Simulation summary

According to r²SCAN, Au3BiO6 (C2/m) has an ion-clamped dielectric constant of 8.18, an ε_ion of 12.2, a RI of 2.86, a birefringence Δn of 0.736, a reflectance R (hν < E_g) of 0.232 and an electronic contribution to the polarizability of 24.6 Å³ per formula unit.
At the GGA-PBEsol level, YLa2B10O19 (C2) shows an ion-clamped dielectric constant of 3.43, an ε_ion of 5.90, a RI of 1.85, a birefringence Δn of 0.067, a reflectance R (hν < E_g) of 0.089 and an electronic contribution to the polarizability of 34.6 Å³ per formula unit.
At the HSE06 level, WBaO4 (I41/amd) shows an ion-clamped dielectric constant of 2.82, a RI of 1.68, a birefringence Δn of 0.097, a reflectance R (hν < E_g) of 0.064 and an electronic contribution to the polarizability of 10.4 Å³ per formula unit. When WBaO4 (I41/a) is measured, the refractive index is 1.84.
At the r2SCAN and r2SCAN+rVV10 level, Al2CuAgTe4 (I-4) shows an ion-clamped dielectric constant of 8.18, an ε_ion of 1.64, a RI of 2.86, a birefringence Δn of 0.014, a reflectance R (hν < E_g) of 0.232 and an electronic contribution to the polarizability of 38.5 Å³ per formula unit.
According to r²SCAN, HfV2O7 (Pa-3) has an ion-clamped dielectric constant of 3.77, an ε_ion of 10.7, a RI of 1.94, a birefringence Δn of 0.000, a reflectance R (hν < E_g) of 0.102 and an electronic contribution to the polarizability of 20.0 Å³ per formula unit.
At the r²SCAN level, SrNbSbO6 (P-31c) shows an ion-clamped dielectric constant of 3.73, an ε_ion of 10.6, a RI of 1.93, a birefringence Δn of 0.299, a reflectance R (hν < E_g) of 0.101 and an electronic contribution to the polarizability of 14.9 Å³ per formula unit.
At the r2SCAN+U and HSE06 level, SrZnMn(PO4)2 (P-1) shows an ion-clamped dielectric constant of 2.85, an ε_ion of 6.20, a RI of 1.69, a birefringence Δn of 0.036, a reflectance R (hν < E_g) of 0.066 and an electronic contribution to the polarizability of 14.5 Å³ per formula unit.
According to HSE06, Ca2BN2H (Pnma) has an ion-clamped dielectric constant of 3.75, a RI of 1.94, a birefringence Δn of 0.160, a reflectance R (hν < E_g) of 0.102 and an electronic contribution to the polarizability of 9.50 Å³ per formula unit.
According to r²SCAN, SnBe2GeP4 (I-4) has an ion-clamped dielectric constant of 9.74, an ε_ion of 1.60, a RI of 3.12, a birefringence Δn of 0.052, a reflectance R (hν < E_g) of 0.265 and an electronic contribution to the polarizability of 26.6 Å³ per formula unit.
At the HSE06 level, Ba6Mg11F34 (P-1) shows an ion-clamped dielectric constant of 2.13, a RI of 1.46, a birefringence Δn of 0.011, a reflectance R (hν < E_g) of 0.035 and an electronic contribution to the polarizability of 43.8 Å³ per formula unit.
At the r2SCAN and r2SCAN+rVV10 level, AlInBaTe4 (P4/nbm) shows an ion-clamped dielectric constant of 6.83, an ε_ion of 3.24, a RI of 2.61, a birefringence Δn of 0.350, a reflectance R (hν < E_g) of 0.199 and an electronic contribution to the polarizability of 40.9 Å³ per formula unit.
According to r2SCAN+U and HSE06, VTaO4 (C2/m) has an ion-clamped dielectric constant of 4.28, an ε_ion of 10.0, a RI of 2.07, a birefringence Δn of 0.116, a reflectance R (hν < E_g) of 0.121 and an electronic contribution to the polarizability of 9.58 Å³ per formula unit.
At the r²SCAN level, TaSnF7 (P21/m) (remark: has imaginary modes) shows an ion-clamped dielectric constant of 2.91, a RI of 1.71, a birefringence Δn of 0.023, a reflectance R (hν < E_g) of 0.068, an electronic contribution to the polarizability of 11.5 Å³ per formula unit and a frequency of the highest polar LO mode of 685 cm⁻¹.
At the HSE06 level, Sb2Te3 (P-3m1) shows an ion-clamped dielectric constant of 27.1, a RI of 5.20, a birefringence Δn of 1.682, a reflectance R (hν < E_g) of 0.459 and an electronic contribution to the polarizability of 35.7 Å³ per formula unit. In the lab, Sb2Te3 (R-3m) shows an electronic permittivity of 32.5 (along c). In the lab, Sb2Te3 (trigonal, R-3m) shows a refractive index of 9.
According to r2SCAN and PBEsol+U, Ca6Co(CN2)2N3 (P21212) has an ion-clamped dielectric constant of 5.36, an ε_ion of 8.72, a RI of 2.31, a birefringence Δn of 0.225, a reflectance R (hν < E_g) of 0.157 and an electronic contribution to the polarizability of 33.2 Å³ per formula unit.
At the HSE06 level, CaBi2O4 (C2/m) shows an ion-clamped dielectric constant of 4.45, a RI of 2.11, a birefringence Δn of 0.329, a reflectance R (hν < E_g) of 0.127 and an electronic contribution to the polarizability of 15.1 Å³ per formula unit.